| crystal | space group | system | functional | remark | result | observed |
|---|---|---|---|---|---|---|
| BaZrSb6 | C2/m, No. 12 | (001) biaxial strain, ε = -1.2% | PBE | - | electronic DOS in a window of about ±0.2 eV centered on the Fermi energy 0.324 states/eV per atom; E_strain 1.464 meV per atom; ⟨σ∥⟩ (tension positive) -0.550 GPa | - |
| InGa2TiSb4 | Pmm2, No. 25 | - | PBEsol | - | spin polarization near EF 85.76 %; highest spin magnetic moment among all atomic sites 0.725 μ_B | - |
| ZrRuCo5Ge6 | Cmm2, No. 35 | biaxially strained by +3% in the (010) plane, cell otherwise fixed | PBEsol | - | average nearest-neighbor distance ⟨dNN⟩ 2.487 angstrom; minimum distance from Zr to its nearest neighbors 2.701 angstrom; maximum first-shell bond length around zirconium 3.275 angstrom | - |
| MgGeO3 | C2/m, No. 12 | (001) biaxial strain, ε = -3% | PBE | - | electron band mass 0.32 m₀ | - |
| Cr3MnSe4 | P2/m, No. 10 | uniaxially strained by +1.2% along [100] | PET-OMat-S (machine-learned potential) | - | E_strain 0.437 meV per atom; axial stress under uniaxial loading (tensile positive) 0.623 GPa | - |
| RhCo7 | C2/m, No. 12 | uniaxially strained by -1% along [001] | PET-OMat-S (machine-learned potential) | - | volume 11.3 Å3/atom | - |
| Cu3NbTe2S2 | Cmm2, No. 35 | - | PBEsol | without LO-TO splitting | top zone-centre optical mode 415 cm-1 | - |
| L12 TiPd3 | Pm-3m | - | LDA | - | volume 14.1 Å3/atom | volume 13.94 Å³/atom (diffraction) |
| Sn4S3Se5 | Cm, No. 8 | (010) biaxial strain, ε = -1.5% | PET-OMAD-S+D3(BJ) (machine-learned potential) | - | E_strain 2.652 meV per atom; ⟨σ∥⟩ (tension positive) -1.294 GPa | - |
| SbFeO3 | R3c, No. 161 | (0001) biaxial strain, ε = +1% | PBEsol | - | strain component in the direction normal to (0001) -0.222 % | - |
| CoNbS4 | - | two-dimensional crystal, uniaxial strain of +1.5% parallel to the shortest primitive vector | LDA | - | workfunction 5.40 eV | - |
| GeSiO4 | P6_3, No. 173 | P = 12 GPa | r²SCAN | - | volume 13.8 Å3/atom | - |